DFT results

formula & symmetry & case & theory & result & expt. \\
\hline
AgCuIn$_2$S$_4$ & I$\bar{4}$2m & +2.25% shear strain between [001] and [110] & HSE & average distance from each atom to its closest neighbor 2.399 Å; shortest bond length from In to its first coordination sphere 2.481 Å; longest center-to-vertex distance in the In coordination polyhedron 2.487 Å & - \\
Li$_6$Sr$_4$TaNbN$_8$ & C2 & - & PET-MAD-S 1.6 (machine-learned potential) & volume per atom 14.2 Å³ per atom & - \\
Mo$_2$Ni$_7$ & C2/m & - & SevenNet-l3i5 (machine-learned potential) & wavenumber of the lowest-lying optical phonon at the Brillouin zone centre (negative if imaginary) 45.97 cm⁻¹ & - \\
MgCdZn$_2$S$_4$ & R3m & - & PET-OMAD-S (machine-learned potential) & wavenumber of the lowest-lying optical phonon at the Brillouin zone centre (negative if imaginary) 41.93 cm⁻¹ & - \\
C8H8N18O8 & P-1 & +1% biaxial strain in the (001) plane & r2SCAN+D3(BJ) & volume per atom 10.1 Å³ per atom & unstrained C8H8N18O8 (P-1): volume = 10.31 Å³/atom (85 K, diffraction) \\
Pb$_2$MoWO$_8$ & I$\bar{4}$ & - & GGA-PBEsol & hole effective mass m$_h$* harmonically averaged over directions 1.360 m₀ & - \\
Ti2Ta2N3 & I4/mmm & on the lattice of Ti2W2N3 & AM05 & electronic density of states near the Fermi level (within about 0.2 eV) 0.469 states/eV per atom & - \\
Al$_6$N$_5$P & R3 & - & GGA-PBEsol & stiffness matrix element C13 88.24 GPa; stiffness matrix element C33 298.5 GPa; stiffness matrix element C44 81.89 GPa; Poisson's ratio (Voigt–Reuss–Hill average) 0.267; empirically predicted hardness H$_V$ 14.00 GPa; polycrystalline longitudinal elastic wave velocity v$_l$ 9.712 km s⁻¹ & - \\
SrNiSO6 & P312 & +1% biaxial strain in the (0001) plane & GGA-PBEsol & m$_e$* 2.55 m₀ & - \\
Pt4NiCu5 & C2/m & - & EAM (force field) & Voigt–Reuss–Hill shear modulus 48.31 GPa; modulus of elasticity (Hill average) 132.9 GPa; Poisson's ratio (Voigt–Reuss–Hill average) 0.376; polycrystalline longitudinal elastic wave velocity v$_l$ 3.947 km s⁻¹; v$_t$ (polycrystal) 1.762 km s⁻¹; Debye characteristic temperature from elastic data 256.1 K & - \\
MnFe$_5$Ga$_4$ & P4/mmm & - & GGA-PBEsol & cell parameter a 2.845 Å; lattice constant c 14.33 Å; volumetric mass density 8.779 g/cm3; average distance from each atom to its closest neighbor 2.461 Å; shortest bond length from Fe to its first coordination sphere 2.411 Å & - \\
C5H10N2O2 & C2/c & - & rVV10 & volume per atom 7.3 Å³ per atom & - \\
Sb$_3$Al$_2$P$_3$As$_2$ & R3m & - & HSE & computed energy band gap 0.00 eV & - \\
Po$_2$As$_2$Se & R$\bar{3}$m & - & HSE06+D3(BJ) & computed E$_g$^dir 0.249 eV & - \\
C$_7$H$_7$NO$_2$Te$_4$ & P2$_1$/c & - & r2SCAN+D3(BJ) & computed E$_g$^dir 0.948 eV & - \\
AuNi$_3$Sn$_3$ & Cm & - & GGA-PBEsol & E$_f$ -0.21 eV atom⁻¹ & - \\